First-principles data

GGA-PBE predicts that ordered Hf0.6Zr0.4C [#12] (-0.8% uniaxial strain along [001]) has a distance from carbon to the furthest atom in its first coordination sphere of 2.346 Å and an average strain perpendicular to the loading direction of 0.176 %.
HSE03 gives ordered Sc0.5Ga0.5N [#166] a computed band-gap energy of 2.45 eV.
GGA-PBEsol gives sodium iodide (NaI) [#225] (+1.6% biaxial strain in the (110) plane) an energy relative to the unstrained structure of 1.058 meV atom⁻¹ and an average in-plane stress (tensile positive) of 0.475 GPa.
GGA-PBE predicts that NbVLi2O6 [#148] has a Debye temperature from elastic constants of 744.8 K.
GGA-PBE gives CaMgTi2O6 [Imm2] a mean atomic volume of 11.0 Å^3/atom.
revPBE predicts that MgCdSSe [Pmm2] (remark: without LO-TO splitting) has an ω_max(Γ) of 316 cm^-1.
GGA-PBEsol gives ZnNiLa2O6 [#148] (-1.5% uniaxial strain along [0001]) (remark: doubtful) a relative permittivity εr (electronic contribution, averaged over directions) of 10.11 and a long-wavelength refractive index n∞ averaged over polarisation directions of 3.179.
GGA-PBE gives lutetium phosphate (LuPO4) [#14] (remark: doubtful: it includes the strain energy of another functional's geometry) a formation enthalpy of -2.84 eV per atom. Measurements on LuPO4 (I41/amd) find a formation enthalpy of -1956 kJ/mol, or -3.378 eV/atom (powder, 298.15 K, oxide-melt solution calorimetry).
revPBE predicts that Sn2Cu2AuNi3 [#6] (-2.4% biaxial strain in the (001) plane) has a mean atomic volume of 15.0 Å^3/atom.
GGA-PBE gives Pb3S2Se [#65] (remark: doubtful: the cells may differ in a second way, such as a distortion that only some of them made, so their differences needn't come from the stated change) an energy relative to the Imm2 ordering of 1.070 meV atom⁻¹.
MACE-MPA-0 (machine-learned potential) predicts that spinel cadmium ferrite (remark: not the ground state) has a mean atomic volume of 12.4 Å^3/atom.
GW (G0W0 from PBE) gives zinc-blende gallium nitride a computed min. direct gap of 2.409 eV. Measurements on it find a band gap of 3.3 eV (zincblende, low temperature).
vdW-DF-C09 predicts that niobium diarsenide (NbAs2) [#12] (+1.5% shear strain between [010] and [100]) (remark: doubtful) has a near-Fermi-level density of states (DOS, window half-width ≈ 0.2 eV) of 0.092 states/eV per atom.
SevenNet-0 (machine-learned potential) gives Ti2ZrBa3O9 [#25] (+2.4% biaxial strain in the (001) plane) an energy relative to the unstrained structure of 13.32 meV atom⁻¹ and an average in-plane stress (tensile positive) of 6.099 GPa.
HSEsol predicts that a sheet of PbSe (-1.2% biaxial strain in its plane) has a VBM depth below vacuum of 4.81 eV.
DFT-LDA predicts that 2H-aluminum phosphide (-1.2% biaxial strain in the (11-20) plane) has a mh* (harmonic average over directions) of 0.456 m_e, an energy relative to the unstrained structure of 3.242 meV atom⁻¹ and an average in-plane stress (tensile positive) of -2.104 GPa.